PBE gives Er2MgSe4 spinel (remark: 4f levels left out) a calculated smallest direct gap of 1.37 eV.
PBE gives InVO4 in Cmcm, orthorhombic a total magnetic moment per atom of 0.00 μ_B/atom.
rev-vdW-DF2 gives vacancy-ordered double perovskite Rb2PtI6 a volume of 38.9 Å^3/atom. Experiment gives it a volume of 39.20 Å³/atom (diffraction).
r2SCAN gives Eu2BiO2 in I4/mmm, tetragonal a ρ of 7.99 g/cm3, a signed distance to the hull of all other phases (positive above) of 54 meV/atom, a crystal binding energy relative to isolated atoms of 4.88 eV atom⁻¹ and a total density of states (TDOS) at E_F of 1.11 per eV per atom.